Computed values

When Sc₂HfIr₃ (P4/mmm) is calculated with r2SCAN meta-GGA, the average volume per atom is 17 A^3/atom.

We ran r2SCAN meta-GGA on Cu(O₂)(SeO₃) (P2₁/c) and found that its average volume per atom is 13 A^3/atom.

We ran r2SCAN+U on BaSrVF6 (P-31c) and found that its average volume per atom is 18 A^3/atom.

We ran r2SCAN+rVV10 on CsTl₃Br₄ (Cmmm) and found that its average volume per atom is 39 A^3/atom.

When SmAuPb (P6₃/mmc) is calculated with r2SCAN meta-GGA, the average volume per atom is 26 A^3/atom.

We ran r2SCAN+rVV10 on C4H4ON2S (P-1) and found that its average volume per atom is 10 A^3/atom. Measurements on it find a volume of 10.69 Å³/atom (100 K, diffraction).

We ran r2SCAN meta-GGA on ZrAgB (P3̄m1) and found that its average volume per atom is 15 A^3/atom.

When C₈H₇BrO₃ (P2₁/c) is calculated with r2SCAN+rVV10, the average volume per atom is 10 A^3/atom.

We ran r2SCAN meta-GGA on Sr₂CaMg₃ (P4/mmm) and found that its average volume per atom is 35 A^3/atom.

When Na7O2BrCl2 (I4/mmm) is calculated with r2SCAN meta-GGA, the average volume per atom is 19 A^3/atom.

When Ba₂YTaS₆ (Fm3̄m) is calculated with r2SCAN+rVV10, the average volume per atom is 26 A^3/atom.

We ran r2SCAN+U on MgAm₆WO₁₂ (R3̄) and found that its average volume per atom is 15 A^3/atom.